We ran PBEsol on Sc₂AlN₃ in I4/mmm, no. 139 (+3% axial strain in the [001] direction) and found that its bulk modulus is 200 GPa.
Measurements on Pt (Fm-3m) find a shear modulus of 61 GPa (polycrystal, 291 K, pure, cast), a Young's modulus of 168 GPa (fcc), a C11 of 358 GPa (extrapolated to 0 K) and a C12 of 250.7 GPa (cubic, single crystal). When face-centered cubic Pt is calculated with PBE, the D(E) averaged from about 0.2 eV below to about 0.2 eV above EF is 1.881 states/eV per atom, the average vF is 4.051 10⁵ m/s, the G_Hill is 55.56 GPa, the E_Hill is 155.2 GPa, the elastic stiffness constant C11 is 307.8 GPa and the elastic stiffness constant C12 is 220.4 GPa.